Relaxed structures from a DFT study of Ir on Ti's site in Pb2ZrTiO6 (R3m)

They can include metastable forms and reference structures, such as a clean host or a free molecule. Learned potentials proposed many of the starting structures, and made any amorphous part.

A periodic cell (1 Ir, 36 O, 12 Pb, 5 Ti and 6 Zr atoms, charge -3), relaxed in DD-RSH-CAM:
60
Lattice="5.7339 -6.621 -4.7477 -2.867 8.2762 -4.7477 5.7339 6.621 4.7477" pbc="T T T"
O 4.308 2.437 -7.882
Pb 2.847 4.228 -7.094
Ir 2.782 1.145 -5.59
O 4.795 1.035 -5.421
O 5.561 -1.721 -5.264
O 4.319 5.718 -5.277
O 7.196 5.852 -5.255
O 1.43 5.766 -5.248
O 2.78 3.151 -5.002
Pb 2.924 -1.588 -4.831
Pb 5.711 3.222 -4.764
Pb -0.001 3.37 -4.775
Pb 2.804 8.211 -4.751
Zr 5.796 -0.086 -3.909
Zr 2.855 4.942 -3.805
Zr 8.583 5.01 -3.803
O 7.187 9.061 -3.181
O 7.333 -0.927 -2.914
O 4.18 -0.818 -2.881
O 5.61 1.675 -2.905
O 7.121 3.903 -2.923
O 2.904 6.709 -2.892
O 1.462 8.959 -2.883
O 4.393 4.071 -2.82
O 1.298 4.151 -2.778
O 4.269 8.966 -2.847
Pb 3.06 1.449 -2.676
Pb 5.742 6.949 -2.658
Pb -0.081 7.01 -2.584
Pb 8.669 1.834 -2.491
O 8.54 6.348 -2.356
Ti 2.921 -1.694 -1.461
Ti 8.485 -1.684 -1.478
Ti 0.056 3.376 -1.513
Ti 5.74 3.389 -1.52
Ti 2.861 8.291 -1.46
O 6.512 7.808 -0.803
O 3.007 -0.062 -0.583
O 8.495 -0.094 -0.582
O 7.168 2.437 -0.649
O 10.046 2.362 -0.65
O 5.856 4.956 -0.593
O 1.532 7.336 -0.553
O 1.345 2.507 -0.501
O 4.44 2.521 -0.503
O 4.116 7.329 -0.478
O 2.849 9.872 -0.543
O 4.304 12.46 -0.464
Pb -0.026 0.286 -0.178
Pb 2.992 5.228 -0.051
Zr 2.95 1.8 0.751
Zr 8.486 1.76 0.803
Zr 5.83 6.682 0.798
O 4.337 5.673 1.811
O 7.229 5.682 1.917
O 5.804 8.354 1.868
O 4.289 10.545 1.867
O 8.642 3.321 2.008
O 2.962 3.354 1.959
Pb 5.641 3.634 2.384

A periodic cell (1 Ir, 36 O, 12 Pb, 5 Ti and 6 Zr atoms, charge -4, net moment 1 μB), relaxed in DD-RSH-CAM with forces of up to 0.21 eV/Å left:
60
Lattice="5.7339 -6.621 -4.7477 -2.867 8.2762 -4.7477 5.7339 6.621 4.7477" pbc="T T T"
O 4.334 2.467 -7.788
Pb 3.029 4.365 -7.236
O 7.192 5.762 -5.37
O 5.655 -1.655 -5.325
O 4.552 0.928 -5.275
Ir 2.589 1.157 -5.212
O 3.15 3.486 -5.226
O 1.392 5.773 -5.177
O 4.357 5.954 -5.196
Pb -0.065 3.571 -4.851
Pb 5.542 3.112 -4.787
Pb -2.811 8.248 -4.705
Pb 2.977 8.274 -4.705
Zr 8.522 4.823 -3.957
Zr 5.736 -0.107 -3.829
Zr 2.877 4.991 -3.816
O 7.202 9.046 -3.157
O 8.733 6.584 -3.078
O 4.393 8.899 -2.966
O 7.334 -0.877 -2.914
O 5.612 1.686 -2.883
O 1.57 9.05 -2.884
O 4.179 -0.91 -2.823
O 1.417 3.984 -2.844
O 7.14 3.961 -2.834
O 4.398 4.068 -2.811
O 2.891 6.74 -2.827
Pb 5.864 7.059 -2.749
Pb 2.842 1.653 -2.536
Pb -0.443 6.827 -2.543
Pb 8.718 1.642 -2.444
Ti 2.97 -1.673 -1.461
Ti 8.563 -1.7 -1.513
Ti 0.044 3.348 -1.485
Ti 5.758 3.387 -1.519
Ti 2.778 8.171 -1.433
O 8.664 -0.022 -0.696
O 10.017 2.489 -0.658
O 6.434 7.801 -0.737
O 7.111 2.346 -0.622
O 3.005 9.841 -0.601
O 4.352 12.332 -0.584
O 2.898 -0.081 -0.518
O 1.348 2.557 -0.481
O 4.403 2.603 -0.459
O 5.898 4.922 -0.539
O 1.402 7.477 -0.506
O 4.022 7.249 -0.405
Pb 8.491 5.076 -0.051
Pb 2.949 5.088 -0.039
Zr 3.023 1.712 0.801
Zr 8.596 1.841 0.769
Zr 5.755 6.685 0.843
O 4.297 5.574 1.793
O 4.397 10.682 1.801
O 7.169 5.589 1.926
O 2.768 3.337 1.953
O 5.691 8.29 1.975
O 8.625 3.29 2.061
Pb 5.811 3.587 2.276

A periodic cell (1 Ir, 36 O, 12 Pb, 5 Ti and 6 Zr atoms, charge -5), relaxed in DD-RSH-CAM with forces of up to 0.19 eV/Å left:
60
Lattice="5.7339 -6.621 -4.7477 -2.867 8.2762 -4.7477 5.7339 6.621 4.7477" pbc="T T T"
O 4.339 2.473 -7.777
Pb 3.002 4.351 -7.232
O 7.188 5.756 -5.378
O 5.645 -1.657 -5.314
O 4.599 0.943 -5.267
Ir 2.587 1.054 -5.176
O 3.082 3.481 -5.221
O 4.352 5.954 -5.2
O 1.383 5.795 -5.131
Pb -0.03 3.561 -4.893
Pb 5.5 3.086 -4.807
Pb -2.796 8.258 -4.736
Pb 3.004 8.289 -4.702
Zr 8.534 4.807 -3.961
Zr 5.712 -0.116 -3.824
Zr 2.868 4.997 -3.816
O 7.21 9.071 -3.185
O 8.71 6.59 -3.089
O 4.415 8.903 -2.986
O 7.345 -0.865 -2.931
O 5.598 1.685 -2.872
O 1.568 9.056 -2.887
O 4.207 -0.937 -2.775
O 1.421 3.982 -2.822
O 7.143 3.962 -2.832
O 4.387 4.052 -2.824
O 2.899 6.737 -2.805
Pb 5.957 7.093 -2.735
Pb 2.822 1.644 -2.607
Pb 8.801 1.598 -2.48
Pb -0.463 6.835 -2.538
Ti 8.562 -1.711 -1.513
Ti 0.047 3.355 -1.484
Ti 5.757 3.361 -1.543
Ti 2.964 -1.666 -1.445
Ti 2.769 8.167 -1.435
O 8.678 -0.024 -0.718
O 10.027 2.474 -0.66
O 6.375 7.911 -0.736
O 7.081 2.322 -0.615
O 5.885 4.93 -0.564
O 3.023 9.834 -0.6
O 4.332 12.353 -0.567
O 2.883 -0.081 -0.498
O 1.323 2.557 -0.455
O 1.405 7.487 -0.505
O 4.407 2.629 -0.446
O 4.004 7.243 -0.373
Pb 8.431 5.096 -0.07
Pb 2.974 5.084 -0.037
Zr 3.022 1.716 0.773
Zr 8.589 1.891 0.754
Zr 5.81 6.706 0.779
O 4.322 5.569 1.781
O 4.384 10.69 1.828
O 7.176 5.556 1.944
O 2.777 3.336 1.952
O 5.665 8.277 1.977
O 8.659 3.236 2.152
Pb 5.792 3.621 2.272

A periodic cell (36 O, 12 Pb, 6 Ti and 6 Zr atoms), relaxed in HSE06 with forces of up to 0.11 eV/Å left:
60
Lattice="5.7339 -6.621 -4.7477 -2.867 8.2762 -4.7477 5.7339 6.621 4.7477" pbc="T T T"
O 4.19 2.473 -7.629
Ti 2.864 1.659 -6.229
O 5.683 -1.662 -5.329
O 4.296 0.849 -5.327
O 2.835 3.304 -5.317
O 1.426 5.827 -5.319
O 4.308 5.763 -5.329
O 7.16 5.817 -5.32
Pb 2.857 -1.627 -4.76
Pb 0.004 3.308 -4.751
Pb 5.729 3.332 -4.748
Pb -2.855 8.283 -4.738
Pb 2.897 8.268 -4.746
Zr 5.733 0.005 -3.869
Zr 2.863 4.957 -3.863
Zr 8.596 4.974 -3.869
O 7.197 -0.934 -2.875
O 4.178 -0.841 -2.886
O 5.732 1.752 -2.879
O 1.305 4.142 -2.872
O 4.368 4.078 -2.878
O 7.071 4.099 -2.885
O 2.901 6.72 -2.887
O 8.629 6.718 -2.883
O 1.485 9.011 -2.871
O 7.214 9.013 -2.873
O 4.19 9.097 -2.885
Pb 5.843 -3.289 -2.423
Pb 2.875 1.609 -2.42
Pb 8.612 1.739 -2.411
Pb 0.01 6.619 -2.406
Pb 5.724 6.625 -2.413
Ti 2.885 -1.672 -1.492
Ti 8.622 -1.634 -1.485
Ti 0.007 3.306 -1.488
Ti 5.722 3.305 -1.483
Ti 2.862 8.281 -1.487
O 2.818 0.002 -0.588
O 8.548 -0.012 -0.567
O 1.415 2.509 -0.569
O 4.306 2.468 -0.571
O 7.16 2.508 -0.58
O 10.036 2.457 -0.573
O 5.695 4.967 -0.581
O 1.448 7.419 -0.573
O 7.181 7.419 -0.574
O 4.303 7.479 -0.581
O 2.836 9.928 -0.585
O 4.314 12.39 -0.573
Pb 2.859 4.957 0.005
Zr 2.879 1.642 0.881
Zr 8.615 1.66 0.89
Zr 5.723 6.618 0.883
O 2.856 3.396 1.862
O 8.588 3.415 1.868
O 7.21 5.723 1.871
O 4.181 5.761 1.873
O 5.756 8.375 1.863
O 4.338 10.661 1.864
Pb 5.792 3.314 2.328

A periodic cell (36 O, 12 Pb, 6 Ti and 6 Zr atoms), relaxed in DD-RSH-CAM with forces of up to 0.11 eV/Å left:
60
Lattice="5.7339 -6.621 -4.7477 -2.867 8.2762 -4.7477 5.7339 6.621 4.7477" pbc="T T T"
O 4.231 2.461 -7.66
Ti 2.831 1.658 -6.245
O 5.738 -1.662 -5.351
O 4.297 0.815 -5.358
O 4.308 5.788 -5.356
O 2.903 3.296 -5.34
O 1.404 5.822 -5.305
O 7.15 5.799 -5.329
Pb 2.986 8.269 -4.751
Pb 5.715 3.328 -4.74
Zr 5.698 0.01 -3.87
Zr 2.857 4.958 -3.885
Zr 8.587 4.989 -3.891
O 4.166 -0.863 -2.889
O 7.201 -0.899 -2.906
O 5.738 1.753 -2.9
O 7.126 4.037 -2.897
O 1.356 4.084 -2.893
O 4.411 4.104 -2.909
O 2.957 6.716 -2.905
O 8.674 6.727 -2.905
O 1.541 9.027 -2.886
O 7.264 9.039 -2.88
O 4.25 9.069 -2.913
Pb 5.969 -3.319 -2.446
Pb 2.781 1.643 -2.414
Pb 8.505 1.785 -2.426
Pb -0.069 6.603 -2.404
Pb 5.621 6.665 -2.42
Ti 2.93 -1.665 -1.502
Ti 8.654 -1.62 -1.494
Ti -0.013 3.315 -1.502
Ti 5.694 3.326 -1.49
Ti 2.828 8.296 -1.501
O 2.808 0.005 -0.61
O 8.554 -0.018 -0.576
O 1.401 2.486 -0.599
O 4.29 2.496 -0.596
O 7.141 2.493 -0.599
O 10.024 2.497 -0.602
O 5.722 4.956 -0.595
O 1.46 7.444 -0.585
O 7.196 7.445 -0.577
O 4.303 7.461 -0.606
O 2.899 9.921 -0.601
O 4.304 12.415 -0.606
Pb 0.098 0.015 -0.005
Pb 2.793 4.969 0
Pb 8.529 5.017 0.001
Pb 5.707 9.941 0.009
Zr 2.931 1.631 0.867
Zr 8.663 1.672 0.873
Zr 5.672 6.633 0.873
O 2.774 3.389 1.832
O 7.195 5.743 1.827
O 5.744 8.385 1.844
O 4.383 10.714 1.843
O 8.523 3.416 1.864
O 4.177 5.72 1.862
Pb 5.903 3.348 2.313

A periodic cell (1 Ir, 36 O, 12 Pb, 5 Ti and 6 Zr atoms, charge +5, net moment 2 μB), relaxed in HSE06 with forces of up to 0.26 eV/Å left:
60
Lattice="5.7339 -6.621 -4.7477 -2.867 8.2762 -4.7477 5.7339 6.621 4.7477" pbc="T T T"
O 3.953 2.427 -7.636
O 3.094 -0.041 -7.297
Ir 2.878 1.579 -6.328
O 2.675 3.208 -5.493
O 5.621 -1.638 -5.323
O 4.37 1.09 -5.278
O 4.326 5.644 -5.311
O 7.118 5.848 -5.186
O 1.432 5.922 -5.173
O 1.736 0.747 -5.126
Pb 5.775 3.482 -4.972
Zr 5.718 -0.008 -3.874
Zr 2.907 4.96 -3.872
Zr 8.581 4.964 -3.877
O 4.352 3.815 -2.988
O 7.094 -1.068 -2.867
O 4.11 -0.814 -2.876
O 7.107 3.958 -2.916
O 4.278 8.938 -2.892
O 1.354 4.185 -2.822
O 1.5 8.892 -2.84
O 0.16 1.665 -2.737
O 3.31 6.545 -2.704
O 6.956 8.451 -2.733
Pb 6.044 -3.226 -2.579
O 5.861 1.618 -2.637
Pb 2.794 1.592 -2.542
Pb 8.493 1.793 -2.502
Pb 0.003 6.387 -2.489
Pb 5.383 7.023 -2.251
Ti 5.683 3.279 -1.694
Ti 2.975 -1.706 -1.475
Ti 8.646 -1.641 -1.458
Ti 2.724 8.384 -1.47
Ti 0.007 3.26 -1.45
O 5.66 5.303 -0.953
O 2.668 0.046 -0.617
O 8.409 -0.031 -0.601
O 2.808 9.974 -0.575
O 10.124 2.38 -0.468
O 1.432 2.568 -0.472
O 4.359 2.558 -0.474
O 7.203 2.6 -0.455
O 1.535 7.397 -0.485
O 4.426 7.736 -0.462
O 4.287 12.453 -0.503
Pb 0.217 0.012 -0.351
Pb 5.912 0.078 -0.216
Pb 2.777 4.894 -0.088
Pb 8.518 4.976 -0.031
Pb 5.681 9.985 -0.008
Zr 3.026 1.651 0.795
Zr 8.607 1.724 0.811
Zr 5.634 6.614 0.923
O 7.097 5.559 1.817
O 2.783 3.275 1.945
O 4.174 5.677 1.891
O 4.362 10.601 1.854
O 8.62 3.315 2.019
Pb 5.908 3.426 2.264

A periodic cell (1 Ir, 36 O, 12 Pb, 5 Ti and 6 Zr atoms, charge +4, net moment 1 μB), relaxed in HSE06 with forces of up to 0.15 eV/Å left:
60
Lattice="5.7339 -6.621 -4.7477 -2.867 8.2762 -4.7477 5.7339 6.621 4.7477" pbc="T T T"
O 4.096 2.496 -7.658
Ir 2.905 1.652 -6.378
O 4.433 1.005 -5.491
O 5.602 -1.634 -5.301
O 3.005 3.228 -5.331
O 4.398 5.674 -5.274
O 1.47 5.845 -5.326
O 7.232 5.872 -5.304
O 1.716 0.823 -5.238
Pb 5.572 3.277 -4.602
Zr 2.845 5.006 -3.903
Zr 8.589 4.966 -3.886
Zr 5.753 -0.068 -3.812
O 7.007 4.067 -2.972
O 4.119 -0.794 -2.886
O 5.729 1.739 -2.89
O 0.132 1.776 -2.868
O 3.05 6.694 -2.885
O 4.156 9.14 -2.899
O 7.143 -0.993 -2.796
O 4.33 4.07 -2.839
O 1.208 4.392 -2.825
O 8.698 6.743 -2.809
O 1.439 8.868 -2.83
O 7.189 8.965 -2.679
Pb 6.016 -3.266 -2.508
Pb 2.746 1.467 -2.486
Pb 5.511 6.549 -2.509
Pb 8.527 1.754 -2.436
Pb 0.199 6.473 -2.298
Ti 2.931 -1.717 -1.495
Ti -0.051 3.24 -1.469
Ti 2.871 8.315 -1.493
Ti 8.673 -1.649 -1.438
Ti 5.679 3.293 -1.425
O 2.711 0 -0.59
O 7.187 2.519 -0.585
O 1.42 2.552 -0.567
O 5.71 4.973 -0.578
O 1.509 7.298 -0.59
O 4.403 7.562 -0.601
O 2.868 9.912 -0.565
O 8.517 -0.045 -0.492
O 4.358 2.439 -0.466
O 10.06 2.411 -0.53
O 4.328 12.389 -0.539
Pb 0.186 -0.088 -0.27
Pb 5.844 0.037 -0.06
Pb 2.833 4.847 -0.022
Pb 8.543 4.915 -0.002
Pb 5.577 9.906 -0.039
Zr 2.931 1.595 0.881
Zr 8.645 1.626 0.9
Zr 5.638 6.594 0.879
O 2.814 3.35 1.885
O 8.545 3.411 1.873
O 7.151 5.748 1.901
O 4.159 5.786 1.9
O 4.268 10.574 1.873
Pb 5.863 3.326 2.288

A periodic cell (1 Ir, 36 O, 12 Pb, 5 Ti and 6 Zr atoms, charge +5), relaxed in DD-RSH-CAM with forces of up to 0.23 eV/Å left:
60
Lattice="5.7339 -6.621 -4.7477 -2.867 8.2762 -4.7477 5.7339 6.621 4.7477" pbc="T T T"
O 3.129 0.185 -7.644
O 4.078 2.549 -7.591
Ir 2.867 1.6 -6.45
O 4.288 0.97 -5.454
O 2.654 3.075 -5.449
O 5.605 -1.663 -5.319
O 4.353 5.614 -5.314
O 1.503 5.843 -5.337
O 7.211 5.879 -5.263
Pb -0.028 3.339 -4.679
Pb 5.738 3.334 -4.692
Pb 2.855 -1.629 -4.642
Zr 8.583 4.924 -3.9
Zr 5.79 -0.017 -3.813
Zr 2.893 5.048 -3.828
O 4.151 -0.786 -2.89
O 4.33 4.004 -2.892
O 7.043 4.135 -2.875
O 1.251 4.301 -2.874
O 7.194 8.794 -2.853
O 1.493 8.928 -2.851
O 7.115 -1.049 -2.812
O 5.79 1.739 -2.848
O 3.121 6.705 -2.822
O 4.168 9.168 -2.849
Pb 5.894 -3.139 -2.441
Pb 2.893 1.576 -2.39
Pb 8.577 1.737 -2.397
Pb 0.085 6.453 -2.331
Pb 5.528 6.65 -2.331
Ti -0.011 3.265 -1.466
Ti 5.721 3.309 -1.492
Ti 2.832 8.329 -1.468
Ti 2.904 -1.693 -1.447
Ti 8.654 -1.669 -1.419
O 7.402 7.215 -0.765
O 2.724 -0.024 -0.567
O 10.103 2.343 -0.569
O 1.431 2.526 -0.568
O 5.596 4.994 -0.612
O 1.46 7.347 -0.596
O 4.391 7.581 -0.574
O 4.379 12.301 -0.576
O 8.476 -0.051 -0.524
O 4.326 2.413 -0.542
O 7.176 2.539 -0.543
O 2.766 9.917 -0.524
Pb 0.084 0.086 -0.229
Pb 5.79 0.09 -0.045
Pb 2.854 4.827 -0.006
Zr 2.937 1.627 0.904
Zr 8.582 1.643 0.876
Zr 5.614 6.578 0.943
O 8.649 3.416 1.834
O 4.326 10.591 1.845
O 2.915 3.37 1.88
O 7.161 5.669 1.858
O 4.144 5.8 1.948
O 5.859 8.362 1.871
Pb 5.849 3.322 2.3

A periodic cell (1 Ir, 36 O, 12 Pb, 5 Ti and 6 Zr atoms, charge +5), relaxed in DD-RSH-CAM with forces of up to 0.11 eV/Å left:
60
Lattice="5.7339 -6.621 -4.7477 -2.867 8.2762 -4.7477 5.7339 6.621 4.7477" pbc="T T T"
O 3.186 0.144 -7.685
O 4.091 2.575 -7.586
Ir 2.914 1.584 -6.405
O 4.389 0.873 -5.49
O 4.352 5.605 -5.358
O 5.512 -1.691 -5.27
O 2.736 3.012 -5.28
O 1.488 5.866 -5.333
O 7.178 5.852 -5.278
Pb 5.748 3.407 -4.774
Pb 2.803 -1.548 -4.564
Zr 2.94 5.045 -3.92
Zr 8.573 4.951 -3.866
Zr 5.775 0.022 -3.84
O 4.096 -0.717 -2.911
O 0.144 1.806 -2.879
O 5.815 1.768 -2.851
O 4.307 4.011 -2.901
O 3.295 6.715 -2.882
O 7.105 -1.005 -2.834
O 7.006 4.23 -2.849
O 1.247 4.459 -2.815
O 1.498 8.905 -2.831
O 4.152 9.245 -2.849
O 7.146 8.785 -2.742
Pb 5.969 -3.165 -2.574
Pb 2.847 1.629 -2.401
Pb 8.509 1.738 -2.392
Pb 0.035 6.337 -2.284
Pb 5.539 6.512 -2.251
Ti 5.7 3.261 -1.504
Ti 2.82 8.354 -1.516
Ti 2.938 -1.671 -1.424
Ti 8.665 -1.657 -1.448
Ti -0.09 3.206 -1.442
O 7.447 7.061 -0.7
O 10.068 2.32 -0.553
O 7.145 2.533 -0.572
O 1.414 2.557 -0.555
O 5.55 4.999 -0.595
O 1.493 7.277 -0.644
O 4.465 7.597 -0.592
O 4.365 12.327 -0.602
O 8.419 -0.051 -0.5
O 2.699 -0.023 -0.545
O 4.315 2.418 -0.534
O 2.807 9.875 -0.502
Pb 0.196 -0.065 -0.189
Pb 5.874 0.11 -0.076
Pb 2.836 4.83 -0.043
Pb 5.599 9.943 -0.029
Zr 2.937 1.613 0.916
Zr 8.653 1.574 0.901
Zr 5.59 6.64 0.96
O 8.625 3.464 1.766
O 2.866 3.378 1.863
O 7.128 5.686 1.851
O 4.305 10.61 1.883
O 4.125 5.825 1.955
Pb 5.901 3.344 2.262

A periodic cell (1 Ir, 36 O, 12 Pb, 5 Ti and 6 Zr atoms, charge +4, net moment 1 μB), relaxed in DD-RSH-CAM with forces of up to 0.10 eV/Å left:
60
Lattice="5.7339 -6.621 -4.7477 -2.867 8.2762 -4.7477 5.7339 6.621 4.7477" pbc="T T T"
O 4.143 2.441 -7.588
Ir 2.811 1.668 -6.416
O 4.224 0.872 -5.38
O 2.8 3.181 -5.359
O 5.709 -1.643 -5.32
O 4.323 5.713 -5.317
O 1.426 5.784 -5.326
O 7.155 5.783 -5.281
Pb 5.858 3.383 -4.689
Zr 2.892 4.965 -3.899
Zr 5.826 -0.037 -3.817
Zr 8.626 5.002 -3.847
O 4.224 -0.886 -2.878
O 5.724 1.741 -2.892
O 4.396 4.095 -2.901
O 7.083 4.081 -2.879
O 1.295 4.19 -2.875
O 2.866 6.66 -2.856
O 8.603 6.775 -2.871
O 1.496 8.975 -2.859
O 7.233 9.01 -2.852
O 4.174 9.07 -2.871
O 7.192 -0.99 -2.812
Pb 5.876 -3.122 -2.492
Pb 2.856 1.541 -2.393
Pb 8.621 1.764 -2.391
Pb 0.35 6.485 -2.416
Pb 5.539 6.507 -2.427
Ti 2.903 -1.702 -1.483
Ti -0.002 3.287 -1.462
Ti 5.715 3.274 -1.474
Ti 2.888 8.318 -1.458
Ti 8.644 -1.646 -1.444
O 2.788 -0.02 -0.582
O 4.295 2.445 -0.554
O 1.401 2.483 -0.562
O 7.138 2.482 -0.561
O 10.028 2.475 -0.566
O 5.66 4.953 -0.585
O 1.454 7.408 -0.567
O 4.332 7.486 -0.588
O 7.27 7.46 -0.64
O 4.296 12.413 -0.569
O 8.568 -0.032 -0.542
O 2.831 9.918 -0.539
Pb 0.089 -0.013 -0.187
Pb 5.77 0.06 -0.013
Pb 2.913 4.824 0.002
Pb 8.593 4.914 0.068
Pb 5.669 9.934 0.066
Zr 2.895 1.605 0.911
Zr 8.596 1.632 0.89
Zr 5.66 6.583 0.912
O 2.861 3.369 1.863
O 8.548 3.41 1.853
O 4.198 5.738 1.925
O 7.218 5.755 1.852
O 5.76 8.37 1.876
O 4.347 10.65 1.864
Pb 5.798 3.307 2.337

A periodic cell (1 Ir, 36 O, 12 Pb, 5 Ti and 6 Zr atoms, charge +3, net moment 2 μB), relaxed in DD-RSH-CAM with forces of up to 0.16 eV/Å left:
60
Lattice="5.7339 -6.621 -4.7477 -2.867 8.2762 -4.7477 5.7339 6.621 4.7477" pbc="T T T"
O 4.137 2.447 -7.629
Ir 2.802 1.685 -6.426
O 4.226 0.885 -5.376
O 2.849 3.215 -5.378
O 5.71 -1.671 -5.299
O 4.287 5.744 -5.316
O 7.112 5.744 -5.277
O 1.384 5.805 -5.289
Pb 5.829 3.373 -4.719
Zr 2.852 4.934 -3.903
Zr 8.597 5.043 -3.869
Zr 5.804 -0.012 -3.82
O 4.166 -0.832 -2.878
O 5.684 1.745 -2.859
O 7.099 4.046 -2.89
O 1.305 4.118 -2.859
O 4.393 4.121 -2.889
O 2.889 6.652 -2.885
O 4.179 9.076 -2.871
O 7.175 -0.969 -2.827
O 8.583 6.761 -2.812
O 1.479 8.962 -2.839
O 7.238 9.055 -2.834
Pb 5.985 -3.196 -2.52
Pb 5.487 6.486 -2.472
Pb 0.277 6.563 -2.475
Pb 2.91 1.58 -2.426
Pb 8.639 1.853 -2.443
Ti 2.915 -1.695 -1.487
Ti -0.004 3.341 -1.488
Ti 5.729 3.284 -1.484
Ti 2.865 8.331 -1.469
Ti 8.643 -1.641 -1.434
O 2.732 -0.01 -0.586
O 1.34 2.421 -0.554
O 4.27 2.468 -0.555
O 7.139 2.496 -0.551
O 10.005 2.474 -0.578
O 5.688 4.952 -0.597
O 1.426 7.421 -0.564
O 4.3 7.45 -0.597
O 7.256 7.518 -0.62
O 4.284 12.394 -0.58
O 8.516 -0.053 -0.509
O 2.856 9.903 -0.533
Pb 0.202 0.175 -0.287
Pb 5.852 -0.019 -0.021
Pb 2.872 4.891 -0.002
Pb 5.646 9.926 0.03
Pb 8.569 4.917 0.067
Zr 2.949 1.632 0.882
Zr 8.609 1.631 0.86
Zr 5.622 6.583 0.896
O 8.516 3.423 1.844
O 7.168 5.737 1.848
O 2.761 3.362 1.86
O 4.173 5.701 1.915
O 5.694 8.331 1.875
O 4.323 10.656 1.862
Pb 5.879 3.344 2.309
